DFT results

Compound, Symmetry, Case, Theory, Remark, Result, expt.
Sn, #221, -, SevenNet-0 (machine-learned potential), -, cell volume per atom 29.5 Å^3/atom, Sn (I41/amd): volume 27.05 Å³/atom (diffraction)
PtNi3GeSi3, #6, +2% uniaxial deformation along [100], GGA-PBEsol, -, cell volume per atom 13.0 Å^3/atom, -
Bi2Te3, -, "sheet, -1% biaxial strain in its plane", PBE0@PBE, -, calculated Eg^dir 2.449 eV, -
FeNi, #166, -, MS2, -, magnetization M 1.72 μB per atom, "Fe0.5Ni0.5 (alloy, Fm-3m): saturation moment per atom 1.69 μB (experimental value quoted from Swartzendruber et al.)"
YSi2TaO8, #119, [001]–[110] shear strain: +3%, GGA-PBEsol, -, "wavenumber of the lowest-lying optical phonon at the Brillouin zone centre (negative if imaginary) 111.8 cm-1; orientationally averaged electronic relative permittivity εr,∞ 4.193; static refractive index n(0) averaged over directions 2.048", -
cubic Rb2S, -, -, GGA-PBE, -, calculated electronic band gap 2.09 eV, -
ordered Na0.75Li0.25Cl, #215, -, GGA-PBEsol, -, mass density 1.678 g/cc; average nearest-neighbor distance 2.497 Å; lattice parameter along the a axis 5.994 Å; average nearest-neighbor distance at the 4-coordinate Cl site 2.601 Å, -
1T-SnSSe, -, -, SevenNet-l3i5+D3(BJ) (machine-learned potential), -, Voigt–Reuss–Hill shear modulus 16.79 GPa; modulus of elasticity (Hill average) 42.89 GPa; elastic modulus C11 96.67 GPa; elastic modulus C12 38.39 GPa; elastic modulus C13 13.78 GPa; elastic modulus C33 27.92 GPa, -
Ti4PdPt3Sn4, #215, [110]–[001] shear strain: +6.75%, SCAN, -, me* 1.60 mₑ, -
Nb6As5P, C2, -, GGA-PBE, -, E_f -0.75 eV atom⁻¹, -
Sr2TiIrO6, #123, -, LDA, -, compression modulus 214 GPa, -
In3AsSb2, #44, -0.75% uniaxial deformation along [100], GGA-PBE, -, longest center-to-vertex distance in the In coordination polyhedron 2.872 Å; average Poisson strain 0.198 %, -
BaSb2, #205, -, LDA, -, electronic density of states near the Fermi level (within about 0.4 eV) 1.316 states/eV per atom, -
Li2GeWTe6, #146, -, PET-MAD-S 1.6 (machine-learned potential), -, cell volume per atom 26.6 Å^3/atom, -
ordered Sn0.5Si0.5O2, #4, -, RPBE+D3, -, me* 0.63 mₑ, -
BaCaF2I2, R3m, -, GGA-PBEsol, -, calculated Eg^dir 3.448 eV, -
NbP, #194, -, PET-OMAD-S (machine-learned potential), -, wavenumber of the lowest-lying optical phonon at the Brillouin zone centre (negative if imaginary) 179.5 cm-1, -
VO2, #136, with the lattice vectors of NbO2, GGA-PBE, -, average nearest-neighbor distance 1.943 Å; average nearest-neighbor distance at the 6-coordinate V site 2.037 Å, -
ordered FeS0.5Se0.5, -, "2D sheet, uniaxial strain of -1.5% parallel to the shortest primitive vector", GGA-PBEsol, "doubtful: the k-mesh, or the interpolation on it, may be too coarse", work function φ 4.51 eV, -
Hf5Al2C3, #166, -, GGA-PBE, doubtful, electronic density of states near the Fermi level (within about 0.2 eV) 0.244 states/eV per atom, -
WReO6, P4/mmm, at 10 GPa, vdW-DF-cx, -, calculated electronic band gap 0.00 eV, -
WMoSe4, P-6m2, -1.6% biaxial strain in the (0001) plane, PBE+D3(BJ), -, static dielectric constant ε0 14.0, -
NiCu, #65, -, WC, -, Fermi velocity averaged over the Fermi surface 3.373 10⁵ m/s, -
ordered CdSe0.5Te0.5, #160, -, bond-order (force field), -, Voigt–Reuss–Hill shear modulus 17.63 GPa; modulus of elasticity (Hill average) 46.62 GPa; total-energy difference E − E_P3m1 -0.24 meV atom⁻¹; ν_VRH 0.322; longitudinal wave velocity of the polycrystalline aggregate 3.393 km s⁻¹; transverse elastic wave velocity in the polycrystal 1.737 km s⁻¹, -
ScTiN2, #59, -, PET-MAD-S 1.6 (machine-learned potential), -, wavenumber of the lowest-lying optical phonon at the Brillouin zone centre (negative if imaginary) 214.7 cm-1, -
InTe, -, 2D sheet, HSE06, -, conduction band minimum below the vacuum level 3.45 eV, -
ScGaP2O8, #81, under biaxial strain of -1% in the (001) plane, r²SCAN, doubtful, directional harmonic mean hole mass ⟨1/mh*⟩⁻¹ 6.114 mₑ, -
PbSe, -, "2D sheet, in-plane εxx = εyy = +1.2%", GGA-PBE, -, conduction band minimum below the vacuum level 3.19 eV, -
ordered Ta0.5Nb0.5O2, #65, -, GGA-PBE, -, E_f -2.58 eV atom⁻¹, -
FePd6Au, #123, under biaxial strain of +1% in the (110) plane, MACE-MPA-0 (machine-learned potential), -, cell volume per atom 15.6 Å^3/atom, -
SiGe, P-3m1, -, GFN1-xTB (tight binding), -, wavenumber of the lowest-lying optical phonon at the Brillouin zone centre (negative if imaginary) 67.50 cm-1, -
ordered In0.5Ga0.5Sb, #156, -, PET-OMAD-S+D3(BJ) (machine-learned potential), -, wavenumber of the lowest-lying optical phonon at the Brillouin zone centre (negative if imaginary) 26.46 cm-1, -